First-principles data

compound, space group, case, experiment, theory, magnetic moment per atom [μB/atom]
Nb3Co8, C2/m, -, -, r2SCAN meta-GGA, 0.72
FeNiB2, -, "slab cut parallel to the (010) plane, about 7 Å thick (on the ordered crystal's own axes), with Pd for the outermost Fe", -, DFT (PBEsol), 0.08
α-elemental iron (111), -, 5.6 Å film, -, PBE+rVV10L, 2.50
AgP2VSe6, C2, -, saturation moment per atom = 0.15 μB (isothermal magnetization), DFT-LDA, 0.20
VPtSe2Te2, Cm, "2D form, 2 layers", -, optB88-vdW, 0.14
Fe2Ni (110), I4/mmm, 3.5 Å film, -, DFT (PBE), 2.16
Rh2Cu, I4/mcm, "(101) surface, 5.5 Å film", -, DFT (PBE), 0.13
MnOF, Pnma, -, -, r2SCAN+rVV10, 1.33